Computed values

NiCo3Al4 (space group P4/mmm) | WC | average volume per atom: 11 Å3/atom
Na2SrBe2F8 (space group R-3m) | DFT (PBEsol) | average volume per atom: 12 Å3/atom
ZrB12 (space group Fm-3m) | DFT (r2SCAN) | average volume per atom: 8 Å3/atom; vs observed: volume 7.82 Å³/atom (293 K, diffraction)
Ta3Pd2 (space group I4/mmm) | DFT (r2SCAN) | average volume per atom: 17 Å3/atom
La2Pd2Tl (space group P4/mbm), external pressure of 1.5 GPa | MACE-MPA-0 (machine-learned potential) | average volume per atom: 25 Å3/atom
Co3Ga2Al2 (space group R-3m) | DFT (PBEsol) | average volume per atom: 13 Å3/atom
LiAgAl2Se4 (space group I-4) | hybrid DFT (HSE06) | average volume per atom: 24 Å3/atom
InGaPSb (space group R3m), -3% [11-20] uniaxial strain | SevenNet-l3i5+D3(BJ) (machine-learned potential) | average volume per atom: 27 Å3/atom